Computed values

1. orthorhombic CaZrO3 in Pnma: DFT (r2SCAN) mean atomic volume 13.0 A^3/atom; vs observed: volume = 12.87 Å³/atom (diffraction)
2. CO₂-III in Cmce, P = 2 GPa: rVV10 electron band mass 0.74 m_e